PBEsol predicts that double perovskite barium ferromolybdate [Fm-3m] has a cell volume per atom of 12.9 Å3/atom. As measured, it has a volume of 13.13 Å³/atom (diffraction). PBEsol+DMFT gives quaternary Heusler MnFeCoGa [F-43m] a max. long-lived d moment (PM state) of 3.075 Bohr magnetons and an instantaneous d-shell moment (maximum over sites) of 3.344 Bohr magnetons.